When AuCuZn2 (Fm-3m) is measured, the volume is 14.38 Å³/atom (diffraction). PBEsol gives Heusler AuCuZn2 (Fm-3m) a cell volume per atom of 14.0 Å³ per atom. PBE gives monoclinic Sr<sub>2</sub>HfPbO<sub>6</sub> (C2/m) a cell volume per atom of 14.6 Å³ per atom. As measured, MnNi (P4/mmm) has a volume of 11.89 Å³/atom (diffraction). LDA predicts that MnNi (Amm2) has a cell volume per atom of 10.4 Å³ per atom. MACE-MPA-0 (machine-learned potential) gives GaAl2BN4 (P3m1) (at 9 GPa) a cell volume per atom of 9.3 Å³ per atom. Experimentally, unstrained CuAlO2 (R-3m) has a volume of 10.04 Å³/atom (diffraction). r²SCAN predicts that delafossite copper aluminum oxide (R-3m) (-0.8% (0001) biaxial strain) has a cell volume per atom of 9.8 Å³ per atom. Experimentally, MoCoBa2O6 (Fm-3m) at ambient pressure has a volume of 13.22 Å³/atom (diffraction). r²SCAN gives MoCoBa₂O₆ (Fm3̄m) (under 5 GPa) a cell volume per atom of 12.7 Å³ per atom. Measurements on SiC (P3m1) find a volume of 10.33 Å³/atom (diffraction). GFN1-xTB (tight binding) gives rhombohedral silicon carbide (R3m) (remark: doubtful: it relaxed to a cell whose proportions differ from the given one's by over 8%) a cell volume per atom of 12.2 Å³ per atom. PBEsol predicts that trigonal CrNiSe<sub>2</sub> (P-3m1) has a cell volume per atom of 15.5 Å³ per atom. PBE gives hexagonal KYMn<sub>2</sub>O<sub>6</sub> (P-6m2) a cell volume per atom of 12.0 Å³ per atom. LDA gives ScCuCdAl (F-43m) a cell volume per atom of 16.1 Å³ per atom. Experiment gives LiBr (Fm-3m) a volume of 20.81 Å³/atom (diffraction). vdW-DF2 gives B2 lithium bromide a cell volume per atom of 23.4 Å³ per atom. r²SCAN predicts that orthorhombic ordered CsSnBr<sub>1.5</sub>I<sub>1.5</sub> (Cmmm) (-0.5% uniaxial strain parallel to [100]) has a cell volume per atom of 43.8 Å³ per atom. LDA gives cubic VAg<sub>3</sub> (Pm-3m) a cell volume per atom of 15.9 Å³ per atom. r²SCAN predicts that trigonal ordered Sn<sub>0.875</sub>Si<sub>0.125</sub> (P3m1) has a cell volume per atom of 33.2 Å³ per atom. PBE predicts that tetragonal Sc<sub>2</sub>Ru<sub>3</sub>Cu<sub>3</sub>C<sub>2</sub> (P-4m2) has a cell volume per atom of 13.2 Å³ per atom. rigid-ion Morse (force field) gives orthorhombic ordered Ge<sub>0.75</sub>Si<sub>0.25</sub>O<sub>2</sub> (Cmmm) a cell volume per atom of 9.1 Å³ per atom. PBE gives In3P2Sb (Imm2) a cell volume per atom of 29.5 Å³ per atom. PBEsol gives orthorhombic TiNiSi<sub>4</sub> (F222) a cell volume per atom of 13.0 Å³ per atom. When unstrained LaP (Fm-3m) is measured, the volume is 27.18 Å³/atom (diffraction). PBE+D3(BJ) predicts that rock-salt lanthanum phosphide (+3% (001) biaxial strain) has a cell volume per atom of 28.4 Å³ per atom. PBE predicts that PbSnSSe (R3m) has a cell volume per atom of 27.3 Å³ per atom. PBE gives trigonal La<sub>5</sub>YO<sub>9</sub> (P3m1) (+1.5% (11-20) biaxial strain) a cell volume per atom of 16.4 Å³ per atom. PET-MAD-S 1.6 (machine-learned potential) gives cubic K<sub>2</sub>CuBiBr<sub>6</sub> (Fm-3m) a cell volume per atom of 32.5 Å³ per atom. r²SCAN predicts that orthorhombic HfTaSi<sub>2</sub> (Pmmm) has a cell volume per atom of 16.4 Å³ per atom. Experimentally, Ti (P63/mmc) has a volume of 17.66 Å³/atom (diffraction). GFN1-xTB (tight binding) gives Ti (P6/mmm) a cell volume per atom of 18.2 Å³ per atom. vdW-DF2 predicts that trigonal ordered Mg<sub>0.25</sub>Zn<sub>0.75</sub>S<sub>0.5</sub>Se<sub>0.5</sub> (P3m1) has a cell volume per atom of 23.9 Å³ per atom. PBEsol predicts that monoclinic ordered Al<sub>0.5</sub>Ga<sub>1.5</sub>O<sub>3</sub> (Cm) (remark: doubtful) has a cell volume per atom of 10.3 Å³ per atom. PBEsol gives hexagonal Sc<sub>12</sub>MnCoTe<sub>4</sub> (P-62m) (2 GPa) a cell volume per atom of 20.4 Å³ per atom. PBEsol gives Ag3Cu3SnGe (Pmm2) a cell volume per atom of 15.5 Å³ per atom. PBEsol predicts that trigonal CoCd<sub>5</sub>O<sub>6</sub> (P3m1) has a cell volume per atom of 15.4 Å³ per atom. LDA gives monoclinic ordered Ta<sub>0.6</sub>Nb<sub>0.4</sub>C (C2/m) (-1% uniaxial strain parallel to [010]) a cell volume per atom of 10.8 Å³ per atom. PET-OMat-S (machine-learned potential) predicts that hexagonal BTaC<sub>2</sub> (P6<sub>3</sub>mc) has a cell volume per atom of 10.8 Å³ per atom. PBE predicts that hexagonal La<sub>2</sub>AlAs<sub>3</sub> (P-6m2) (1.5 GPa) has a cell volume per atom of 26.1 Å³ per atom.